PBEsol predicts that a (0001)-oriented surface of A-lanthanum sesquioxide (6.0 Å slab) has a specific surface energy of 0.77 J m-2.
PBE gives B31 rhodium monogermanide a cell volume per atom of 15.5 Å³ per atom. Experimentally, RhGe (Pnma) has a volume of 15.01 Å³/atom (diffraction).
PBEsol predicts that ordered Ge1.5Si1.5N4 in No. 6 has a unit-cell parameter a of 7.844 Å, a unit-cell parameter b of 3.006 Å, a lattice parameter c of 7.872 Å and a β angle of the conventional unit cell of 119.6 degrees.
PBE+D3(BJ) predicts that a sheet of LiOH in P4/nmm (1 layer) has an EA of 1.16 eV.
MACE-MPA-0 (machine-learned potential) predicts that PdAuSn8 in C222 has a bulk modulus of 52 GPa.
r2SCAN predicts that a neutral Se antisite on the S site (site 2 of 2) in Zn3S2Se in No. 4 (calculated in a cell of 24 atoms) has an avg. 1NN radial relaxation around the defect (+ outward, − inward) of 0.080 Å and a largest atomic shift in the host crystal of 0.088 Å.
PBEsol predicts that a neutral Sb vacancy (site 4 of 6) in InAl2Sb3 in P3m1 (36-atom cell) has an avg. 1NN radial relaxation around the defect (+ outward, − inward) of -0.582 Å and a largest atomic shift in the host crystal of 0.634 Å.
PBE gives Zn-site Al in ordered Mg0.5Zn0.5O in No. 166 (1/7 substitution) (remark: doubtful: it includes the strain energy of another functional's geometry) a ΔE_sub of -1.11 eV.
r2SCAN gives Y-site Ta in YB2C2 in No. 127 (1/8 substitution) a ΔE_sub of 3.86 eV.
PBE+D3(BJ) predicts that Cd4S2TeSe in I-42m has a cell volume per atom of 28.3 Å³ per atom.
PBE predicts that a neutral N interstitial defect in fluorite-type nickel disilicide (in the silicon-rich limit, using a cell of 24 atoms) has a ΔEf of 1.74 eV.
optB88-vdW predicts that the (11-20) surface of BaHfSbBi in R3m (6.6 Å film) (remark: doubtful: it includes the strain energy of another functional's geometry) has a specific surface energy of 0.77 J m-2.
PBE gives a (11-20)-oriented surface of magnesium cadmium oxide (MgCd2O3) in No. 156 (6.9 Å slab) a valence band maximum below the vacuum level of 5.64 eV.
PBE+D3(BJ) gives a 2D sheet of ordered GaTe0.5Se0.5 in No. 160 (2-layer-thick film) (remark: doubtful) a valence band maximum below the vacuum level of 4.79 eV.
r2SCAN predicts that ZnAg3 in P63/mmc (remark: doubtful: the cell and its end members may not have kept one structure) has an enthalpy of mixing ΔH_mix with respect to pure P63/mmc zinc and P63/mmc silver of -10.38 meV atom⁻¹.
MACE-MPA-0 (machine-learned potential) gives Ga4Al2P3Sb3 in No. 8 an isotropic shear modulus μ (Hill approximation) of 33.22 GPa, an isotropic Young's modulus in the Voigt–Reuss–Hill (VRH) scheme of 85.52 GPa, a highest Γ-point phonon frequency of the simulation cell of 391.2 1/cm, a Poisson's ratio from the Hill-averaged bulk and shear moduli of 0.287, a Vickers hardness HV from an empirical formula of 5.016 GPa and an aggregate compressional wave velocity VP of 5.049 km s⁻¹.